Relaxed structures from a DFT study of interstitial Au in LiTaO3 (R3c)

They can include metastable forms and reference structures, such as a clean host or a free molecule. Learned potentials proposed many of the starting structures, and made any amorphous part.

A periodic cell (AuLi16O48Ta16, charge +2, net moment 1 μB), relaxed in DD-RSH-CAM with forces of up to 0.18 eV/Å left:
81
Lattice="5.1374 -8.8982 0 -5.1374 -8.8982 0 -5.1374 -2.9661 -9.201" pbc="T T T"
Li -5.163 -11.958 -8.73
Ta -5.147 -14.88 -8.515
Ta -7.698 -10.456 -8.497
Ta -2.601 -10.456 -8.489
Ta -5.145 -5.997 -8.521
O -4.195 -19.587 -7.557
O -6.793 -15.13 -7.581
O -7.09 -8.91 -7.55
O -4.154 -7.307 -7.55
O -4.533 -4.465 -7.554
O -4.115 -16.151 -7.533
O -1.616 -15.109 -7.53
O -4.561 -13.365 -7.481
O -6.691 -11.723 -7.487
O -1.584 -11.748 -7.53
O -4.214 -10.694 -7.482
O -1.972 -8.93 -7.539
Li -5.121 -17.852 -7.157
Li -7.711 -13.41 -6.997
Li -2.598 -13.418 -6.922
Li -5.17 -8.983 -6.897
Ta -2.641 -7.477 -6.278
Ta -2.537 -16.373 -6.236
Ta -0.015 -11.957 -6.238
Ta -5.117 -11.916 -6.128
O -3.586 -17.658 -5.263
O -0.628 -10.379 -5.273
O -0.959 -7.6 -5.288
O -3.192 -5.941 -5.29
O -3.165 -14.851 -5.228
O -6.138 -13.248 -5.177
O -1.023 -13.221 -5.232
O -3.514 -12.156 -5.181
O -5.773 -10.417 -5.188
O -3.585 -8.757 -5.231
O -6.082 -7.726 -5.223
O -3.534 -3.267 -5.245
Li -5.091 -14.859 -4.611
Li -2.587 -10.466 -4.586
Li -7.704 -10.417 -4.635
Li -5.127 -6.011 -4.613
Ta -0.084 -8.849 -4.134
Ta -2.523 -4.581 -3.975
Ta -2.573 -13.476 -3.903
Ta -5.128 -8.963 -3.885
O 0.882 -13.884 -3.039
O -1.625 -18.11 -2.913
O -1.594 -14.728 -2.884
O -4.205 -13.644 -2.931
O -1.93 -11.892 -2.942
Au 0.285 -11.926 -2.856
O -4.089 -10.267 -2.939
O 0.964 -9.992 -2.864
O -1.577 -9.18 -2.925
O -4.538 -7.497 -2.872
O 0.546 -7.418 -2.941
O -1.587 -5.801 -2.903
O -2.138 -2.992 -2.925
Li 2.525 -7.488 -2.376
Li -2.603 -7.479 -2.304
Li 0.011 -3.033 -2.336
Ta -2.569 -10.433 -1.591
Ta 2.606 -10.403 -1.558
Li -0.024 -8.901 -1.594
Ta 0.004 -5.982 -1.588
Ta -0.037 -14.959 -1.546
O -0.632 -4.443 -0.653
O -1.045 -16.249 -0.603
O -0.596 -13.423 -0.57
O -3.568 -11.732 -0.631
O 1.591 -11.696 -0.579
O -0.926 -10.549 -0.586
O -3.173 -8.913 -0.637
O 1.837 -8.912 -0.616
O -0.961 -7.354 -0.634
O -3.516 -6.242 -0.621
O 1.613 -6.223 -0.616
O -0.921 -1.74 -0.631
Li -2.547 -13.408 -0.056
Li -5.105 -8.955 -0.003
Li -2.595 -4.518 -0.032

A periodic cell (AuLi16O48Ta16, charge +1), relaxed in DD-RSH-CAM with forces of up to 0.18 eV/Å left:
81
Lattice="5.1374 -8.8982 0 -5.1374 -8.8982 0 -5.1374 -2.9661 -9.201" pbc="T T T"
Li -5.164 -11.943 -8.732
Ta -5.142 -14.881 -8.513
Ta -7.701 -10.455 -8.506
Ta -2.597 -10.458 -8.504
Ta -5.142 -5.993 -8.528
O -6.78 -15.124 -7.561
O -7.082 -8.912 -7.557
O -4.188 -19.589 -7.549
O -4.121 -16.162 -7.539
O -1.624 -15.108 -7.537
O -4.558 -13.362 -7.491
O -6.696 -11.723 -7.493
O -1.568 -11.744 -7.549
O -4.209 -10.691 -7.499
O -1.983 -8.929 -7.548
O -4.15 -7.293 -7.536
O -4.531 -4.47 -7.546
Li -5.138 -17.861 -7.132
Li -2.595 -13.393 -6.94
Li -5.15 -8.975 -6.881
Li -2.571 -4.518 -6.931
Ta -2.539 -16.363 -6.249
Ta -0.001 -11.959 -6.239
Ta -2.617 -7.47 -6.249
Ta -5.14 -11.924 -6.126
O -3.575 -17.675 -5.297
O -1.031 -13.232 -5.254
O -0.641 -10.389 -5.297
O -0.946 -7.64 -5.269
O -3.176 -5.94 -5.275
O -3.518 -3.267 -5.253
O -3.202 -14.873 -5.232
O -6.133 -13.245 -5.192
O -3.515 -12.168 -5.226
O -5.767 -10.405 -5.192
O -3.576 -8.754 -5.226
O -6.085 -7.702 -5.236
Li -2.617 -10.463 -4.592
Li -5.098 -6.022 -4.603
Li 0.006 -5.977 -4.59
Li -2.569 -1.522 -4.606
Ta -0.026 -8.902 -4.121
Ta -2.591 -13.482 -3.928
Ta -5.145 -8.944 -3.872
Ta -2.535 -4.534 -3.922
O 1.008 -13.856 -2.965
O -4.221 -13.693 -2.952
O -2.193 -11.874 -2.954
O -1.604 -18.062 -2.888
O -1.567 -14.706 -2.906
Au 0 -11.921 -2.898
O -4.13 -10.213 -2.898
O 1.095 -10.023 -2.941
O -1.541 -9.209 -2.91
O -4.529 -7.457 -2.896
O 0.555 -7.461 -2.928
O -1.558 -5.812 -2.921
O -1.994 -2.983 -2.923
Li -5.106 -11.928 -2.347
Li -2.587 -7.469 -2.343
Li 2.542 -7.488 -2.341
Ta -0.019 -14.923 -1.555
Ta 2.586 -10.454 -1.587
Ta -2.575 -10.423 -1.582
Li 0.02 -8.935 -1.594
Ta -0.001 -5.99 -1.608
O -1.03 -16.222 -0.617
O -0.615 -13.411 -0.564
O -3.564 -11.726 -0.606
O 1.6 -11.704 -0.558
O -0.933 -10.537 -0.571
O -3.201 -8.901 -0.639
O 1.846 -8.927 -0.625
O -0.963 -7.371 -0.64
O -3.516 -6.228 -0.604
O 1.617 -6.229 -0.635
O -0.621 -4.464 -0.643
O -0.932 -1.749 -0.626
Li -2.585 -4.512 -0.019
Li 2.579 -4.524 -0.019
Li 0.005 -0.053 -0.015

A periodic cell (AuLi16O48Ta16, net moment 1 μB), relaxed in DD-RSH-CAM:
81
Lattice="5.1374 -8.8982 0 -5.1374 -8.8982 0 -5.1374 -2.9661 -9.201" pbc="T T T"
Li -5.164 -11.945 -8.734
Ta -5.131 -6.009 -8.553
Ta -5.142 -14.882 -8.513
Ta -7.692 -10.461 -8.522
Ta -2.596 -10.458 -8.503
O -4.186 -19.588 -7.556
O -6.778 -15.129 -7.561
O -1.574 -11.76 -7.564
O -7.086 -8.917 -7.552
O -4.123 -16.164 -7.542
O -1.621 -15.105 -7.547
O -4.556 -13.361 -7.493
O -6.691 -11.732 -7.492
O -4.209 -10.691 -7.499
O -1.971 -8.935 -7.541
O -4.138 -7.307 -7.539
O -4.536 -4.483 -7.547
Li -5.123 -17.873 -7.103
Li -2.585 -13.411 -6.943
Li -5.151 -8.974 -6.893
Li -2.586 -4.522 -6.946
Ta -2.527 -16.376 -6.255
Ta 0.005 -11.955 -6.255
Ta -2.618 -7.475 -6.247
Ta -5.144 -11.926 -6.127
O -3.537 -17.651 -5.278
O -0.641 -10.396 -5.342
O -0.953 -7.635 -5.265
O -3.175 -5.941 -5.277
O -3.509 -3.27 -5.253
O -3.207 -14.869 -5.233
O -6.136 -13.247 -5.192
O -1.041 -13.237 -5.241
O -3.516 -12.164 -5.232
O -5.77 -10.401 -5.198
O -3.57 -8.766 -5.225
O -6.056 -7.697 -5.244
Li -2.597 -10.471 -4.587
Li -5.102 -6.01 -4.615
Li 0.011 -5.989 -4.582
Li -2.578 -1.51 -4.609
Ta -0.033 -8.929 -4.139
Ta -2.58 -13.489 -3.944
Ta -5.147 -8.943 -3.874
Ta -2.543 -4.532 -3.92
O 0.997 -13.855 -2.972
O -4.228 -13.677 -2.959
O -2.214 -11.88 -2.952
O -1.606 -18.055 -2.894
O -1.567 -14.717 -2.901
Au -0.019 -11.895 -2.903
O -4.15 -10.218 -2.902
O 1.11 -10.017 -2.942
O -1.591 -9.204 -2.869
O -4.522 -7.458 -2.895
O 0.542 -7.441 -2.869
O -1.567 -5.808 -2.921
O -1.996 -2.978 -2.927
Li 2.514 -7.495 -2.359
Li -5.095 -11.935 -2.325
Li -2.573 -7.483 -2.341
Ta -0.018 -14.926 -1.558
Ta 2.584 -10.451 -1.589
Ta -2.561 -10.4 -1.607
Li 0.002 -8.911 -1.61
Ta 0.028 -6.005 -1.634
O -1.025 -16.225 -0.614
O -0.616 -13.411 -0.568
O -3.571 -11.727 -0.608
O 1.606 -11.706 -0.556
O -0.928 -10.541 -0.561
O -3.219 -8.902 -0.624
O 1.844 -8.922 -0.628
O -0.968 -7.361 -0.611
O -3.515 -6.223 -0.61
O 1.633 -6.218 -0.618
O -0.628 -4.458 -0.642
O -0.933 -1.741 -0.636
Li -2.563 -4.511 -0.008
Li 2.575 -4.508 -0.022
Li 0.009 -0.065 -0.003

A periodic cell (AuLi16O48Ta16, charge +2, net moment 1 μB), relaxed in HSE06 with forces of up to 0.29 eV/Å left:
81
Lattice="5.1374 -8.8982 0 -5.1374 -8.8982 0 -5.1374 -2.9661 -9.201" pbc="T T T"
Li -7.705 -16.261 -9.2
Li -7.624 -7.39 -9.18
Ta -5.142 -14.936 -8.742
Ta -2.482 -10.279 -8.572
Ta -7.657 -10.343 -8.483
Ta -5.027 -5.872 -8.5
O -1.262 -11.583 -7.641
O -4.091 -19.443 -7.47
O -4.108 -16.069 -7.534
O -6.703 -15.085 -7.549
O -1.588 -14.988 -7.54
O -4.664 -13.444 -7.474
Au -2.666 -13.056 -7.462
O -6.631 -11.648 -7.512
O -4.067 -10.702 -7.525
O -1.869 -8.853 -7.509
O -7.024 -8.786 -7.545
O -4.071 -7.216 -7.531
O -4.41 -4.393 -7.491
Li -7.619 -13.35 -6.965
Li -5.066 -17.791 -6.896
Li -5.085 -8.859 -6.928
Ta -2.523 -16.291 -6.193
Li -5.124 -14.849 -6.192
Ta -5.137 -11.823 -6.159
Ta -2.53 -7.393 -6.188
Ta 0.131 -11.836 -6.144
O -3.532 -8.725 -5.253
O -3.528 -17.585 -5.235
O -3.26 -14.805 -5.192
O -6.034 -13.246 -5.213
O -0.909 -13.1 -5.168
O -3.501 -12.036 -5.178
O -5.758 -10.306 -5.239
O -0.556 -10.302 -5.227
O -6.024 -7.592 -5.235
O -0.848 -7.522 -5.235
O -3.136 -5.868 -5.226
O -3.373 -3.146 -5.207
Li -2.535 -19.223 -4.592
Li -2.493 -10.37 -4.623
Li -5.091 -5.886 -4.649
Li 0.093 -5.908 -4.128
Ta -2.521 -13.335 -3.916
Ta -5.081 -8.875 -3.923
Ta 0.057 -8.854 -3.895
Ta -2.49 -4.443 -3.887
O -1.581 -17.993 -2.952
O -1.487 -14.648 -2.983
O 1.074 -10.165 -2.956
O -4.416 -7.359 -2.958
O -4.132 -13.566 -2.877
O 1.003 -13.54 -2.939
O -1.92 -11.799 -2.938
O -4.095 -10.173 -2.932
O -1.593 -9.085 -2.95
O 0.671 -7.347 -2.889
O -1.485 -5.731 -2.879
O -1.857 -2.909 -2.936
Li 0.038 -11.822 -2.545
Li -2.514 -16.287 -2.385
Li -5.062 -11.855 -2.312
Li -2.48 -7.4 -2.285
Ta 0.092 -14.87 -1.68
Ta 2.654 -10.355 -1.635
Ta -2.535 -10.329 -1.635
Ta 0.032 -5.893 -1.525
O -0.957 -16.122 -0.691
O -0.669 -13.344 -0.701
O 1.604 -11.689 -0.678
O -0.884 -10.576 -0.668
O 2.009 -8.835 -0.653
O -3.528 -11.646 -0.626
O -3.127 -8.815 -0.629
O -0.925 -7.224 -0.584
O -3.458 -6.126 -0.63
O 1.709 -6.092 -0.58
O -0.574 -4.375 -0.587
O -0.87 -1.673 -0.636
Li 0.032 -8.883 -0.022
Li -5.069 -8.85 -0.007

A periodic cell (AuLi16O48Ta16, charge +3), relaxed in DD-RSH-CAM with forces of up to 0.16 eV/Å left:
81
Lattice="5.1374 -8.8982 0 -5.1374 -8.8982 0 -5.1374 -2.9661 -9.201" pbc="T T T"
Li -7.713 -7.464 -9.2
Ta -5.081 -14.86 -8.715
Ta -5.062 -6.043 -8.715
Ta -2.608 -10.235 -8.56
Ta -7.673 -10.448 -8.467
O -1.746 -15.247 -7.698
O -4.215 -10.572 -7.578
O -1.924 -8.745 -7.579
O -4.194 -19.623 -7.523
O -4.158 -16.076 -7.485
O -6.585 -14.965 -7.492
O -4.19 -13.351 -7.502
Au -2.12 -13.343 -7.493
O -6.608 -11.723 -7.526
O -7.123 -8.919 -7.474
O -4.074 -7.111 -7.535
O -5.245 -4.399 -7.546
O -1.738 -11.432 -7.281
Li -5.107 -17.791 -7.1
Li -5.14 -8.855 -6.905
Li -7.424 -13.334 -6.773
Ta -2.577 -16.372 -6.17
Li -5.003 -14.809 -6.193
Ta -5.025 -11.811 -6.189
Ta -2.502 -7.363 -6.207
Ta 0.024 -11.773 -6.077
O -6.017 -13.21 -5.278
O -6.047 -7.617 -5.263
O -3.133 -5.813 -5.292
O -3.453 -3.194 -5.281
O -3.568 -17.652 -5.216
O -3.218 -14.84 -5.166
O -5.671 -10.323 -5.235
O -0.627 -10.277 -5.172
O -3.518 -8.641 -5.249
O -0.863 -7.512 -5.211
O -3.494 -12.048 -5.121
O -0.917 -13.075 -5.038
Li -2.567 -10.35 -4.658
Li -7.625 -10.396 -4.639
Li -5.089 -5.898 -4.649
Li 0.045 -5.868 -4.164
Ta -2.542 -13.354 -3.867
Ta -5.086 -8.864 -3.933
Ta 0.038 -8.851 -3.899
Ta -2.528 -4.452 -3.909
O -1.93 -2.873 -3.05
O -1.584 -17.984 -2.983
O -1.526 -14.64 -2.887
O -4.183 -13.572 -2.883
O 1.027 -13.582 -2.922
O 1.029 -10.153 -2.941
O -4.064 -10.134 -2.945
O -1.588 -9.074 -2.904
O -4.47 -7.347 -2.936
O 0.66 -7.345 -2.885
O -1.505 -5.733 -2.923
O -1.952 -11.828 -2.849
Li -5.123 -11.797 -2.577
Li 0.04 -11.884 -2.507
Li -2.508 -16.302 -2.385
Li -2.544 -7.386 -2.283
Ta -2.493 -10.323 -1.653
Ta 2.62 -10.335 -1.687
Ta 0.061 -14.884 -1.627
Ta 0.002 -5.972 -1.585
O -0.87 -1.757 -0.8
O -0.562 -13.285 -0.659
O 1.63 -11.663 -0.692
O -0.975 -16.098 -0.587
O -3.513 -11.63 -0.557
O -0.878 -10.543 -0.619
O -3.164 -8.869 -0.611
O 2.062 -8.816 -0.641
O -0.991 -7.235 -0.601
O -3.496 -6.196 -0.59
O 1.634 -6.053 -0.596
O -0.657 -4.44 -0.616
Li -5.08 -8.888 -0.141
Li -2.478 -13.303 -0.042
Li 0.063 -8.857 -0.007

A periodic cell (AuLi16O48Ta16, charge +4, atomic moments summing to 0.9 μB), relaxed in r2SCAN with forces of up to 0.18 eV/Å left:
81
Lattice="5.1374 -8.8982 0 -5.1374 -8.8982 0 -5.1374 -2.9661 -9.201" pbc="T T T"
Li -2.554 -7.411 -9.166
Ta -5.133 -14.916 -8.751
Ta -7.684 -10.367 -8.593
Ta -5.012 -5.853 -8.554
Ta -2.555 -10.32 -8.539
O -1.642 -14.951 -7.552
O -1.456 -11.618 -7.582
O -7.007 -8.834 -7.563
O -1.899 -8.811 -7.55
O -4.161 -19.407 -7.522
O -4.102 -16.081 -7.533
O -6.651 -15.017 -7.522
O -4.413 -13.354 -7.536
O -6.707 -11.727 -7.546
O -4.174 -10.623 -7.544
O -4.077 -7.185 -7.532
O -4.462 -4.343 -7.541
Li -5.15 -17.724 -6.952
Li -5.035 -8.844 -6.937
Li -2.561 -4.518 -6.929
Au -2.555 -13.342 -6.691
Ta -5.259 -11.799 -6.271
Ta -2.522 -16.452 -6.247
Li -5.138 -14.866 -6.184
Ta 0.161 -11.721 -6.24
Ta -2.537 -7.4 -6.206
O -1.021 -13.197 -5.343
O -3.425 -12.099 -5.33
O -3.534 -8.721 -5.255
O -6.027 -7.614 -5.257
O -3.146 -5.844 -5.259
O -3.53 -17.652 -5.232
O -3.297 -14.84 -5.185
O -6.03 -13.243 -5.247
O -5.758 -10.335 -5.231
O -0.608 -10.301 -5.231
O -0.838 -7.523 -5.247
O -3.437 -3.146 -5.219
Li -2.507 -10.337 -4.677
Li -5.069 -5.937 -4.718
Li 2.595 -10.374 -4.48
Li -0.001 -5.893 -4.127
Ta -5.093 -8.886 -3.92
Ta 0.038 -8.844 -3.886
Ta -2.529 -4.449 -3.89
Ta -2.553 -13.353 -3.759
O 0.949 -13.555 -2.97
O -4.077 -10.22 -2.97
O -4.423 -7.357 -2.96
O -1.895 -2.886 -2.975
O -1.589 -17.985 -2.95
O -1.543 -14.695 -2.949
O -4.192 -13.504 -2.871
O -1.858 -11.819 -2.939
O 1.051 -10.157 -2.944
O -1.617 -9.077 -2.947
O 0.656 -7.312 -2.908
O -1.512 -5.73 -2.884
Li 0.102 -11.825 -2.506
Li -2.5 -7.385 -2.419
Li -2.559 -16.337 -2.313
Li -5.146 -11.802 -2.327
Ta 0.066 -14.897 -1.659
Ta -2.534 -10.324 -1.646
Ta 2.629 -10.344 -1.624
Ta 0.007 -5.896 -1.501
O -0.962 -16.129 -0.65
O -0.652 -13.326 -0.699
O 1.608 -11.702 -0.697
O 1.99 -8.819 -0.651
O -0.872 -1.676 -0.658
O -3.514 -11.672 -0.639
O -0.889 -10.543 -0.644
O -3.196 -8.825 -0.642
O -0.949 -7.273 -0.597
O -3.443 -6.112 -0.637
O 1.685 -6.084 -0.611
O -0.627 -4.38 -0.562
Li 0.099 -8.894 -0.084
Li -0.027 -17.784 -0.035
Li -2.519 -4.388 -0.045

A periodic cell (AuLi16O48Ta16, charge +2, net moment 1 μB), relaxed in DD-RSH-CAM:
81
Lattice="5.1374 -8.8982 0 -5.1374 -8.8982 0 -5.1374 -2.9661 -9.201" pbc="T T T"
Li -7.618 -7.39 -9.186
Ta -5.141 -14.928 -8.738
Ta -2.475 -10.275 -8.579
Ta -7.656 -10.343 -8.486
Ta -5.031 -5.874 -8.505
O -1.272 -11.581 -7.638
O -4.079 -19.459 -7.47
O -4.107 -16.054 -7.524
O -6.689 -15.094 -7.539
O -1.583 -14.997 -7.539
O -4.661 -13.45 -7.46
Au -2.662 -13.07 -7.451
O -6.619 -11.629 -7.51
O -4.035 -10.747 -7.524
O -1.888 -8.856 -7.508
O -7.043 -8.787 -7.544
O -4.064 -7.199 -7.53
O -4.427 -4.396 -7.491
Li -7.621 -13.348 -6.98
Li -5.066 -17.796 -6.902
Li -5.089 -8.846 -6.931
Ta -2.528 -16.292 -6.193
Li -5.123 -14.849 -6.192
Ta -5.135 -11.824 -6.159
Ta -2.53 -7.388 -6.193
Ta 0.126 -11.836 -6.15
O -3.532 -17.572 -5.233
O -3.243 -14.803 -5.191
O -6.043 -13.229 -5.213
O -0.92 -13.086 -5.168
O -3.511 -12.052 -5.173
O -5.739 -10.307 -5.24
O -0.541 -10.303 -5.229
O -3.538 -8.705 -5.25
O -6.039 -7.604 -5.231
O -0.858 -7.533 -5.235
O -3.123 -5.872 -5.222
O -3.391 -3.16 -5.204
Li -5.096 -5.884 -4.657
Li -2.495 -10.371 -4.63
Li -7.672 -10.328 -4.603
Li 0.099 -5.905 -4.126
Ta -2.521 -13.331 -3.911
Ta -5.08 -8.875 -3.926
Ta 0.057 -8.854 -3.898
Ta -2.492 -4.442 -3.892
O -1.569 -18.007 -2.951
O -1.483 -14.631 -2.977
O 1.078 -10.152 -2.954
O -4.438 -7.359 -2.952
O -4.123 -13.58 -2.876
O 1.015 -13.554 -2.935
O -1.933 -11.799 -2.934
O -4.087 -10.155 -2.929
O -1.579 -9.099 -2.944
O 0.656 -7.348 -2.893
O -1.476 -5.717 -2.882
O -1.875 -2.912 -2.937
Li 0.039 -11.823 -2.558
Li -2.513 -16.289 -2.401
Li -5.062 -11.853 -2.32
Li -2.478 -7.402 -2.295
Ta 0.091 -14.863 -1.68
Ta 2.653 -10.352 -1.644
Ta -2.537 -10.33 -1.635
Ta 0.033 -5.893 -1.528
O -0.96 -16.106 -0.686
O -0.646 -13.342 -0.688
O 1.6 -11.666 -0.665
O -0.899 -10.587 -0.656
O -3.535 -11.63 -0.623
O -3.111 -8.817 -0.627
O 2.033 -8.844 -0.647
O -0.932 -7.206 -0.583
O -3.469 -6.139 -0.629
O 1.695 -6.107 -0.573
O -0.558 -4.38 -0.588
O -0.888 -1.689 -0.631
Li -2.569 -13.294 -0.011
Li -5.077 -8.851 -0.009
Li 0.032 -8.876 -0.035
